Computed values

monoclinic PdRu<sub>6</sub> [C2/m] by WC -> calculated band gap 0.00 eV
tetragonal Th<sub>2</sub>Pd<sub>2</sub>In [P4/mbm] by HSE03 -> calculated band gap 0.00 eV
hexagonal SrTe (10-10) surface [P6<sub>3</sub>/mmc], 15.9 Å slab by HISS+SOC -> calculated band gap 2.65 eV; vs experiment: bulk SrTe (Fm-3m): smallest direct gap = 3.6 eV (optical spectroscopy)
TiTaWAl, (110) slab, film thickness ~12 Å by WC -> calculated band gap 0.00 eV
alpha-PbO2-type MgF<sub>2</sub> (010) surface, 11.1 Å slab by hybrid DFT (HSE06) -> calculated band gap 8.63 eV; vs experiment: bulk MgF2 (P42/mnm): band gap = 12.0 eV
orthorhombic Ca<sub>2</sub>MgAsSb [Cmc2<sub>1</sub>] by evGW@r2SCAN -> calculated band gap 2.20 eV
orthorhombic CaGa<sub>2</sub>Sn (100) surface [Pnma], 10.7 Å slab by hybrid DFT (HSE06) -> calculated band gap 0.00 eV
hexagonal LaZnAsN [P6<sub>3</sub>mc] by r2SCAN+SOC -> calculated band gap 0.00 eV
orthorhombic Cd<sub>4</sub>HgS<sub>3</sub>Se<sub>2</sub> [Imm2] by DFT-LDA -> calculated band gap 0.35 eV
Ag2B2SSe3 [C2], (100) surface, 4.5 Å film by hybrid DFT (HSE06) -> calculated band gap 1.94 eV
tetragonal Ta<sub>2</sub>NbRu<sub>2</sub>Cu (110) surface [P4mm], 8.5 Å slab by hybrid DFT (HSE06) -> calculated band gap 0.00 eV
(110)-oriented NaLiZnSe2 surface [C2/m], film 7.6 angstroms in thickness by HISS -> calculated band gap 3.54 eV
trigonal Na<sub>2</sub>CdSTe (11-20) surface [P3m1], 11.4 Å slab by hybrid DFT (HSE06) -> calculated band gap 2.47 eV
fcc Ni by MS0 -> calculated band gap 0.00 eV; vs experiment: band gap = 0 eV (a metal, no gap)
trigonal Hf<sub>2</sub>NiCu<sub>3</sub>Al<sub>2</sub> (11-20) surface [P3m1], 8.3 Å slab by hybrid DFT (HSE06) -> calculated band gap 0.00 eV
MnPt3 [P63/mmc], (0001) surface, 9.0 Å film by DFT (r2SCAN) -> calculated band gap 0.00 eV
orthorhombic Ti<sub>3</sub>Nb (010) surface [Amm2], 9.5 Å slab by DFT (r2SCAN) -> calculated band gap 0.00 eV; vs experiment: bulk Ti3Nb (phase not stated): band gap = 0 eV (a metal, no gap)
trigonal ZrTiNb<sub>2</sub>N<sub>4</sub> [P3m1] by MS-B86bl -> calculated band gap 0.00 eV
orthorhombic Ti<sub>6</sub>Co<sub>2</sub>NiPd<sub>3</sub> [Cmmm] by HSE12 -> calculated band gap 0.00 eV
tetragonal RhCo (110) surface [I4<sub>1</sub>/amd], 10.2 Å slab by hybrid DFT (HSE06) -> calculated band gap 0.00 eV
IrPtGe4 [I41/amd], (110) surface, 6.3 Å film by DFT (PBEsol) -> calculated band gap 0.00 eV
monoclinic Ti<sub>5</sub>Nb<sub>2</sub> (001) surface [C2/c], 5.4 Å slab by hybrid DFT (HSE06) -> calculated band gap 0.00 eV
monoclinic AgCdGaTe<sub>3</sub> [Cm] by hybrid DFT (HSE06) -> calculated band gap 0.71 eV
orthorhombic ZnSbI [Cmcm], 2D form, 2 layers thick by r2SCAN+D3(BJ) -> calculated band gap 0.94 eV
monoclinic TiCo<sub>5</sub> [Cm] by DFT (PBEsol) -> calculated band gap 0.00 eV
orthorhombic NbRh (110) surface [Pmma], 6.5 Å slab by hybrid DFT (HSE06) -> calculated band gap 0.00 eV; vs experiment: bulk NbRh (L1_0, P4/mmm): band gap = 0 eV (a metal, no gap)
MnFe2Ni2 [P4/mmm], (110) surface, 3.5 Å film by hybrid DFT (HSE06) -> calculated band gap 0.00 eV
orthorhombic SrMgAgAl<sub>2</sub> [Imm2] by hybrid DFT (HSE06) -> calculated band gap 0.00 eV
trigonal RbTlS [P3m1] by DFT (PBEsol) -> calculated band gap 1.49 eV
TaNi3, (0001) film, about 13 Å thick, with Cu for the outermost Ni by HSE12 -> calculated band gap 0.00 eV
GaAl4P2As3 [I-4m2], (100) surface, 5.9 Å film by GAM -> calculated band gap 0.58 eV
rhombohedral AlBAs<sub>2</sub> [R3m] by hybrid DFT (HSE06) -> calculated band gap 1.33 eV